Computed values

compound	symmetry	system	theory	remark	result	measured
rhombohedral germanium(II) telluride(112̄0) slab	-	6.3 Å thick layer	LDA	-	electron affinity 4.57 eV	GeTe (R3m): electron affinity = 4.2 eV (2e+20 carriers per cm³, from Al-Al2O3-GeTe junction, tunnelling)
Co₂Ni₂Cu	-	(001)-oriented film, thickness t ≈ 12 Å (ordered-cell indices), Ir substitution at the outermost Co sites	PBEsol	-	electronic DOS in a window of about ±0.2 eV centered on the Fermi energy 1.300 states/eV per atom; electron spin polarization in an energy window around EF -41.61 %; maximum site-projected spin moment 1.691 Bohr magnetons	-
GaAl2N2As	I-4m2	(100) surface, 5.1 Å film	r2SCAN	doubtful: it includes the strain energy of another functional's geometry	surface energy γ 1.19 J m⁻²	-
GaAlNP(112̄0) slab	P3m1	5.3 Å thick layer	rSCAN	-	IP 5.72 eV	-
rutile magnesium difluoride(100) slab	P4₂/mnm	7.0 Å thick layer	HSE06@PBE	-	electron affinity 2.75 eV	-
PbBi	P4/mmm	-	PBE	-	atomic volume 32.2 Å³/atom	-
BaPbSSe	R3m	K_{Ba}, 1/7 substitution	PBE	-	theoretical largest gap near EF 1.771 eV; theoretical energy of the lowest unoccupied state relative to the highest occupied state 0.000 eV	-
CdCuF₄	I4/mcm	Ag_{Cu}, 1/4 substitution	r²SCAN+rVV10	-	total spin moment ms of the cell 2 Bohr magnetons; maximum site-projected spin moment 0.774 Bohr magnetons	-
PdSn₄	Ccce	-	PBE	-	atomic volume 24.9 Å³/atom	volume = 23.55 Å³/atom (diffraction)
Sn₂Si₄C₅Ge	Pm	-	PBE	-	formation energy 0.29 eV/atom	-
PdNiGe(010) slab	Amm2	11.1 Å thick layer	r2SCAN	-	WF 4.69 eV	-
Al₃GaP₄	P4̄3m	-	PBEsol+D3(BJ)	-	formation energy -0.46 eV/atom	-
TiMoN₂(112̄0) slab	P6̄m2	3.5 Å thick layer	r2SCAN	-	WF 3.66 eV	-
BeZn₂S₃(112̄0) slab	P3m1	7.3 Å thick layer	HSE06@PBE	-	IP 7.00 eV	-
rutile-type ZrO2	P42/mnm	-	RPBE	-	theoretical band-gap energy 3.71 eV	ZrO2 (phase not stated): band gap = 5.7 eV (approximate)
NaCl-type lithium hydride	-	-	PBEsol	-	length of lattice vector a 3.984 Å	a = 4.08 Å (NaCl type, 298 K)
rutile hafnium(IV) oxide(100) slab	-	4.9 Å thick layer	PBEsol	doubtful: it includes the strain energy of another functional's geometry	surface energy γ 1.31 J m⁻²	-
Sc₄AlInN₆	C2	-	r2SCAN	-	theoretical largest gap near EF 1.478 eV; theoretical energy of the lowest unoccupied state relative to the highest occupied state 1.478 eV	-
niobium monophosphide (NbP)	I4₁md	-	MACE-MPA-0+D3(BJ) (machine-learned potential)	-	formation energy -1.07 eV/atom	-
tungsten mononitride (WN)	P6₃/mmc	-	PBE	-	length of lattice vector a 2.857 Å; lattice constant c 11.62 Å	-
BaSeS	Cc	-	PBE+D3	doubtful: it includes the strain energy of another functional's geometry	formation energy -1.46 eV/atom	-
Zn3CdSe4O12	P-1	-	LDA	-	formation energy -1.30 eV/atom	-
BiTaSe₄	Cm	2D sheet, 1 layer thick	PBE+D3(BJ)	-	electronic DOS in a window of about ±0.2 eV centered on the Fermi energy 0.262 states/eV per atom	-
RuCuAl(110) slab	F4̄3m	6.0 Å thick layer	PET-OMAD-S (machine-learned potential)	-	surface energy γ 1.57 J m⁻²	-